crystal, space group, case, experiment, functional, remark, result
NaMnF4, "C2/m, no. 12", -, -, r2SCAN+U+rVV10, -, D_calc 3.37 g/cm³; E_compound − E_competing phases 19 meV atom⁻¹
Fr4TlIBr4, P4mm, -, -, r2SCAN+rVV10, -, D_calc 6.39 g/cm³; E_compound − E_competing phases 14 meV atom⁻¹
Ba2PdO2F2, I4/mmm, -, -, r2SCAN meta-GGA, -, enthalpy of formation -2.77 eV/atom
Sr3Cu2H9, "P-3m1, no. 164", -, -, GGA-PBEsol, -, net spin moment 0.00 μB per atom
inverse perovskite LiBaF3, -, -, density 5.2 g/cm³, GGA-PBE, -, D_calc 5.09 g/cm³; E_compound − E_competing phases 29 meV atom⁻¹; crystal binding energy relative to isolated atoms 4.88 eV/atom
YFe2P2, "I4/mmm, no. 139", -, -, r2SCAN meta-GGA, -, bulk modulus 111 GPa
LaV2Si2C, "P4/mmm, no. 123", -, -, r2SCAN meta-GGA, -, shear modulus G 109 GPa; Young's modulus of elasticity 260 GPa
Hf2TaOs5Ga2, "R-3m, no. 166", -, -, r2SCAN meta-GGA, -, D_calc 17.38 g/cm³; E_compound − E_competing phases 53 meV atom⁻¹; crystal binding energy relative to isolated atoms 7.15 eV/atom; electronic DOS g(EF) 0.42 per eV per atom
K2WCl6, "I4/mmm, no. 139", -, -, r2SCAN+U+rVV10, -, D_calc 3.37 g/cm³; E_compound − E_competing phases -66 meV atom⁻¹
LuAgSe2, P212121, -, -, r2SCAN meta-GGA, -, calculated band-gap energy 1.61 eV
GdZr2B6, "P6_3/mmc, no. 194", -, -, r2SCAN meta-GGA, -, shear modulus G 205 GPa; Young's modulus of elasticity 466 GPa
rinneite K3NaFeCl6, -, -, "volume 25.49 Å³/atom (10 K, diffraction)", r2SCAN+U+rVV10, -, V/N 25.4 Å³/atom
NaY(CN2)2, "C2/m, no. 12", -, -, r2SCAN meta-GGA, -, net spin moment 0.00 μB per atom
B2 TiCo, "Pm-3m, no. 221", "wavelength: 633, thickness: 10", -, "r2SCAN, for the best-conducting or the mean polarisation", above a zero of ε1 at 1.08 eV that is too damped to count, lowest plasmon energy for the electric field along the most conductive direction or averaged over directions 8.72 eV
BaHf2O5, "Cmmm, no. 65", -, -, GGA-PBE, -, V/N 14.4 Å³/atom
CsU2Se6, "Immm, no. 71", -, -, r2SCAN+rVV10, -, enthalpy of formation -1.36 eV/atom
Th2NiC3, Immm, -, -, r2SCAN meta-GGA, -, enthalpy of formation -0.14 eV/atom
SrPd2Pb2, "C2/m, no. 12", -, -, r2SCAN meta-GGA, -, V/N 25.6 Å³/atom
LaYO2I2, "P2_1/m, no. 11", -, -, HSE06+D3, -, net spin moment 0.00 μB per atom
Rb10Li4Fe5O20, "Cmc2_1, no. 36", -, -, r2SCAN+U, -, D_calc 3.76 g/cm³; E_compound − E_competing phases 39 meV atom⁻¹
NbBr5, "P-1, no. 2", -, "volume 30.28 Å³/atom (215 K, diffraction)", HSE06+D3, -, V/N 29.8 Å³/atom
LaCeLu2O6, Pmc21, -, -, r2SCAN+U, the magnetic order is undecided, largest atomic magnetic moment 0.94 Bohr magnetons; Js 0.08 T; magnetic energy difference ΔE = E_other − EFM (lowest-energy other order) 0.0 meV per magnetic atom
Li5AsSe4, P21/m, -, -, r2SCAN meta-GGA, -, enthalpy of formation -1.06 eV/atom
Ca2NiTeO6, P21/c, -, -, a test of r2SCAN+U's magnetic order (no splitting calculated), -, average altermagnetic splitting ⟨ΔE⟩ from HSE06 0.000 eV
Li2Ba4Bi3, "I4/mmm, no. 139", -, -, r2SCAN meta-GGA, -, net spin moment 0.03 μB per atom
double perovskite Ba2MgTeO6, -, -, -, r2SCAN+D3, -, net spin moment 0.00 μB per atom
Rb3AgO2, C2/c, -, -, r2SCAN meta-GGA, -, calculated band-gap energy 1.62 eV
ThNiP, "Immm, no. 71", -, -, r2SCAN meta-GGA, -, V/N 18.5 Å³/atom
ZnSnN2, "Pmc2_1, no. 26", -, -, HSE06 hybrid DFT, -, enthalpy of formation 0.02 eV/atom
Ca2Pb, "Pnma, no. 62", -, -, GGA-PBE, -, V/N 33.0 Å³/atom
MnCo2, "Fd-3m, no. 227", -, -, GGA-PBE, -, enthalpy of formation 0.09 eV/atom
Fe3As, "Pm-3m, no. 221", -, -, GGA-PBE, -, V/N 12.6 Å³/atom